DFT results

PBE gives MoN (P-62m) an average DOS within approximately ±0.2 eV of the Fermi level of 0.865 states/eV per atom.
HSE06@PBE predicts that InS (R3m) (using the InSe cell parameters) has a calculated energy gap of 0.84 eV. In the lab, unstrained InS (orthorhombic, Pnnm) shows a band gap of 1.9 eV.
r²SCAN predicts that B1 ZnS has a total-energy difference E − E_P63mc of 312.8 meV per atom.
PBE predicts that Ga5P2As2Sb (I-4m2) (remark: doubtful: the gap is so narrow that the bands may be inverted) has an electron effective mass of 0.02 m0.
PBEsol gives ordered Mg0.2Zn0.8O (R3m) ((0001)-plane biaxial strain: +1%) a lattice strain perpendicular to the (0001) planes of -0.821 %.
PBE predicts that ordered Sn0.5Ge0.5Te (Pm) (remark: doubtful: it includes the strain energy of another functional's geometry) has a total energy with respect to the P2/m-ordered phase of -12.05 meV per atom.
MACE-MPA-0 (machine-learned potential) predicts that GaAl2P3 (P3m1) has a V/N of 20.8 Å^3/atom.
PBEsol gives α-Ti (P63/mmc) ([0001] axis strained uniaxially by +2.25%) a lattice constant a of 2.881 angstrom, a cell length c of 4.692 angstrom, a calculated density of 4.712 g/cm^3, a nearest-neighbor distance averaged over all atoms of 2.876 angstrom, a shortest bond length from Ti to its first coordination sphere of 2.876 angstrom and a maximum distance from Ti to its first-shell neighbors of 2.881 angstrom. Experimentally, unstrained Ti (P63/mmc) has a density of 4.5 g/cm³ (wire). Experimentally, unstrained Ti (hcp, P63/mmc) has a = 2.95, c = 4.69 Å (293 K, derived from rounded cell volume and c/a).
optB88-vdW predicts that 1T-HfS2 has a V/N of 22.2 Å^3/atom.
PBEsol predicts that chalcopyrite-type ZnGeP2 ([001] axis strained uniaxially by +1.5%) has a lowest zone-centre optic mode frequency (negative when imaginary) of 93.45 cm^-1, a mean clamped-ion dielectric constant of 12.32 and a static refractive index n(0) averaged over directions of 3.510. Experimentally, unstrained ZnGeP2 (chalcopyrite, I-42d) has an electronic permittivity of 10.07 and a refractive index of 3.09.
PBE+D3(BJ) gives VPt2Se4Te2 (C2/m) a V/N of 21.6 Å^3/atom.
PBEsol predicts that InGaAl6N8 (Pm) ([010] axis strained uniaxially by -2.4%) has a strain-induced change in total energy of 6.090 meV per atom and a stress along the uniaxial loading direction (positive for tension) of -7.277 GPa.
EAM (force field) predicts that PtFe (Pm-3m) (remark: not the ground state) has a Hill-averaged shear modulus GH of 66.65 GPa, an E_VRH of 183.4 GPa, a stiffness matrix element C11 of 291.3 GPa, a stiffness matrix element C12 of 223.3 GPa, a stiffness matrix element C44 of 104.3 GPa and a Poisson's ratio (Voigt–Reuss–Hill average) of 0.376. As measured, PtFe (P4/mmm) has a shear modulus of 90.5 GPa (293 K, electromagnetic acoustic resonance), a Young's modulus of 237.2 GPa (293 K, electromagnetic acoustic resonance) and a Poisson's ratio of 0.31 (293 K, electromagnetic acoustic resonance).
RPBE gives In2AlBi3 (P3m1) (remark: doubtful: it includes the strain energy of another functional's geometry) a formation energy of 0.03 eV/atom.
optB88-vdW gives ZrTiS4 (P-3m1) a bulk modulus B of 42 GPa.
LDA gives TiMoN2 (P3m1) an average DOS within approximately ±0.2 eV of the Fermi level of 0.564 states/eV per atom and a maximum local spin moment of 0.000 Bohr magnetons.
PBE+D3 predicts that Ag2Cu2Cl3Br (Pmm2) (remark: doubtful: it includes the strain energy of another functional's geometry) has a formation energy of -0.36 eV/atom.
PBE predicts that NiAs-type MnSe ((0001)-plane biaxial strain: -1%) has a lattice constant a of 3.747 angstrom, a cell length c of 6.201 angstrom, a calculated density of 5.900 g/cm^3, a nearest-neighbor distance averaged over all atoms of 2.661 angstrom, a shortest bond length from Mn to its first coordination sphere of 2.661 angstrom and a maximum distance from Mn to its first-shell neighbors of 2.661 angstrom. Experimentally, unstrained MnSe (Fm-3m) has a density of 5.55 g/cm³ (288 K). Experimentally, unstrained MnSe (NiAs type, P63/mmc) has a = 3.87, c = 6.3 Å (powder, 4.2 K, neutron diffraction).
LDA gives ordered Ge0.75Si0.25 (P-6m2) (remark: doubtful: it includes the strain energy of another functional's geometry) a formation energy of 0.03 eV/atom.
r²SCAN predicts that TiVSi2 (Pmm2) has a formation energy of -0.39 eV/atom.
PBEsol gives HfSiSe (P4/nmm) (+2% biaxial strain in the (001) plane, other dimensions held) a mean in-plane stress σ∥ (positive = tensile) of 5.680 GPa.
SCAN gives Li2CaSiO4 (I-42m) (at 5 GPa) a calculated min. direct gap of 6.970 eV.
r²SCAN predicts that AgAuSSe (R3m) has an average DOS within approximately ±0.2 eV of the Fermi level of 0.808 states/eV per atom and an average vF of 4.665 10⁵ m/s.
r²SCAN predicts that RuSi (P63/mmc) (at 4.5 GPa) has an average DOS within approximately ±0.2 eV of the Fermi level of 0.457 states/eV per atom and an enthalpy difference with respect to the P213 structure of 280.7 meV per atom.